When Zn5MgO6 in P3m1 is calculated with SevenNet-0 (machine-learned potential), the volume is 12 Å³/atom.

We ran PBEsol on Zn2CaAs2 in P-3m1 and found that its volume is 20 Å³/atom. In the lab, it shows a volume of 21.03 Å³/atom (diffraction).